Calculated properties

Formula & Space group & Theory & Volume [A^3/atom] & experiment \\
\hline
Rb4PtZnO2 & C2/m, #12 & r2SCAN+rVV10 & 26.2 & - \\
Ba2ZrPoO6 & R-3, #148 & DFT (r2SCAN) & 15.9 & - \\
Bi2Sn2S5 & P-3m1, #164 & r2SCAN+rVV10 & 25.3 & - \\
La3GaN & Imma, #74 & DFT (r2SCAN) & 26.0 & - \\
K3PtH6 & Cmmm, #65 & DFT (r2SCAN) & 16.0 & - \\
MnCoNiGe & F-43m, #216 & DFT (r2SCAN) & 12.1 & - \\
RaPdHg & P63/mmc & DFT (r2SCAN) & 30.8 & - \\
Tl2SbF5 & I4mm, #107 & vdW-DF-cx & 20.1 & - \\
Sr2YTaO6 & P21/c, #14 & DFT (r2SCAN) & 14.1 & volume = 14.04 Å³/atom (293 K, diffraction) \\
UCoC2 & Amm2, #38 & DFT (r2SCAN) & 12.2 & - \\
Pd2CuZn & Fm-3m & DFT (PBEsol) & 13.3 & - \\
LaMnH9 & P-6m2, #187 & DFT (PBEsol) & 7.0 & - \\
K2AgNbO4 & Amm2, #38 & DFT (r2SCAN) & 16.4 & - \\
CuMg2I5 & Cmcm & r2SCAN+rVV10 & 33.5 & - \\
Be3As2 & I-42d, #122 & r2SCAN+rVV10 & 14.7 & - \\
Sr2La2Sb3 & Fdd2, #43 & DFT (r2SCAN) & 34.3 & - \\
CsHBr2 & R-3m, #166 & DFT (r2SCAN) & 34.8 & - \\
AgLuS2 & I41md, #109 & DFT (r2SCAN) & 21.0 & - \\
Na2LiAlF6 & P-1, #2 & r2SCAN+rVV10 & 11.3 & Na2LiAlF6 (P21/c): volume = 10.65 Å³/atom (diffraction) \\
A15 Ta3Ge & - & r2SCAN+rVV10 & 16.9 & - \\
SrPtSb-type BaPtAs & - & DFT (r2SCAN) & 26.1 & - \\
Li6ScAl2 & P-3m1, #164 & DFT (r2SCAN) & 17.1 & - \\
Li3AgCr2O8 & P-1, #2 & DFT (r2SCAN) & 11.9 & - \\
Li4FeSb2 & P4122, #91 & DFT (r2SCAN) & 19.0 & - \\
K2Ga2As2O7 & Imm2, #44 & DFT (r2SCAN) & 18.0 & - \\
LaTeI & Pmmn, #59 & DFT (r2SCAN) & 45.5 & - \\
SrTi(PO4)2 & C2/c, #15 & DFT (r2SCAN) & 13.0 & volume = 12.90 Å³/atom (293 K, diffraction) \\
Th2SiP & R-3m, #166 & DFT (PBEsol) & 25.6 & - \\
IrPt2B3 & C2/m, #12 & DFT (r2SCAN) & 11.4 & - \\
BaNi2Ge & Cmcm, #63 & DFT (r2SCAN) & 20.9 & - \\
PtTl2 & I4/mcm & DFT (PBEsol) & 21.8 & volume = 21.58 Å³/atom (diffraction) \\
RbSnCl2F & Cmcm, #63 & r2SCAN+rVV10 & 29.9 & - \\